Simulation summary

When α-GeSe (Pnma) is calculated with rev-vdW-DF2, the volume is 23.6 A^3/atom. In the lab, it shows a volume of 22.57 Å³/atom (diffraction).
We ran PBEsol on AlZnPd6 (P4/mmm) and found that its volume is 14.2 A^3/atom.
We ran MACE-MPA-0 (machine-learned potential) on CuPt-ordered Ga0.5Al0.5As and found that its volume is 23.5 A^3/atom.
We ran PBE on IrWO4 (Cmmm) and found that its volume is 11.3 A^3/atom.
We ran MACE-MPA-0 (machine-learned potential) on PbSnBa2O6 (Fm-3m) and found that its volume is 15.5 A^3/atom.
We ran PBEsol on HfZrTiSiO8 (P2) and found that its volume is 11.9 A^3/atom.
When CoAl (R-3m) is calculated with SevenNet-0 (machine-learned potential), the volume is 12.8 A^3/atom.
We ran MEAM (force field) on CuCo (P-6m2) and found that its volume is 11.6 A^3/atom.
When Cu is calculated with PET-OMat-S (machine-learned potential), the volume is 11.8 A^3/atom. As measured, it has a volume of 11.81 Å³/atom (diffraction).
When InSb is calculated with r2SCAN, the volume is 35.2 A^3/atom. Experiment gives it a volume of 33.85 Å³/atom (diffraction).
When SiC7 (P-43m) is calculated with PBE, the volume is 6.9 A^3/atom.
We ran PET-OMAD-S+D3(BJ) (machine-learned potential) on AlB3Sb2As2 (Cmm2) and found that its volume is 17.6 A^3/atom.
We ran PET-OMat-S (machine-learned potential) on rock-salt MgSe (Fm-3m) and found that its volume is 20.9 A^3/atom.
When HfTi2N3 (P-3m1) is calculated with PBEsol, the volume is 10.0 A^3/atom.
We ran PW91 on B2 ZnY (Pm-3m) and found that its volume is 22.8 A^3/atom. Experiment gives ZnY (Pm-3m) a volume of 22.56 Å³/atom (diffraction).
When K4ZnPAs (R3m) is calculated with MACE-MPA-0 (machine-learned potential), the volume is 35.7 A^3/atom.